SrGeF6 in Fm-3m by DFT (PBEsol) -> volume 19 Å³/atom
MoNbNi in Ima2 by DFT (PBEsol) -> volume 14 Å³/atom
RbGeO6I in P312 by LAK -> volume 16 Å³/atom
NiGe2 in Pnnm by HSE06 hybrid DFT -> volume 15 Å³/atom
SnSi6C in P3m1 by r2SCAN meta-GGA -> volume 19 Å³/atom
PtAu3 in C2/m, -1.2% biaxial strain in the (001) plane by SevenNet-l3i5 (machine-learned potential) -> volume 17 Å³/atom
ordered AlP0.8Sb0.2 in Cm by r2SCAN meta-GGA -> volume 22 Å³/atom
PbO in Pnma, (100) biaxial strain, ε = -3% by rVV10 -> volume 19 Å³/atom [expt.: unstrained PbO (P4/nmm): volume 19.68 Å³/atom (77 K, diffraction)]
YScGaN3 in P3m1 by r2SCAN meta-GGA -> volume 12 Å³/atom
Ag2MnSnSe4 in I-42m by HISS -> volume 27 Å³/atom
NaLiCa2AsP in Pmm2, 1 + 1 superlattice by r2SCAN+D3(BJ) -> volume 25 Å³/atom
HgZn2S3 in R3m by DFT (PBEsol) -> volume 21 Å³/atom
Sn8S3Se4Te in R3m by r2SCAN meta-GGA -> volume 27 Å³/atom
MgSc2Pd3 in P4/mmm, +1.2% axial strain in the [110] direction by PET-OMat-S (machine-learned potential) -> volume 18 Å³/atom
AlB5P5As in Pm by r2SCAN+SOC -> volume 13 Å³/atom
Bi2S2Se in Immm by WC -> volume 31 Å³/atom
BaMnSi in P4/nmm by rVV10 -> volume 27 Å³/atom
WTiZrSnS8 in P-1 by SevenNet-l3i5 (machine-learned potential) -> volume 22 Å³/atom
RbTaS3 in Amm2 by DFT (PBEsol) -> volume 23 Å³/atom
MoPt2Ni2 in C2/m by r2SCAN meta-GGA -> volume 13 Å³/atom
Y2ZnIn in P4/mmm, -2.4% axial strain in the [001] direction by HISS -> volume 24 Å³/atom
KTlS3 in Cmc21 by PET-OMat-S (machine-learned potential) -> volume 28 Å³/atom
SrNiAuZn in R3m by BLYP -> volume 23 Å³/atom
W3Ti in Fm-3m by mBEEF -> volume 15 Å³/atom
Cu2Ge in Fm-3m by MS0 -> volume 14 Å³/atom
MgRuAl in Pmmm by DFT (PBEsol) -> volume 18 Å³/atom
GaAl6BN8 in P-4m2, -1% biaxial strain in the (001) plane by DFT (PBEsol) -> volume 10 Å³/atom
wurtzite BeTe, (0001) biaxial strain, ε = -1.2% by DFT (PBEsol) -> volume 22 Å³/atom
W2TiSi2C5 in P3m1 by HSE06 hybrid DFT -> volume 12 Å³/atom
Mg3ZnSi2O8 in R-3m by r2SCAN meta-GGA -> volume 9 Å³/atom
CrLi8 in I4/mmm by r2SCAN meta-GGA -> volume 20 Å³/atom
MgZn4S4Se in R3m, +2% biaxial strain in the (0001) plane by r2SCAN meta-GGA -> volume 21 Å³/atom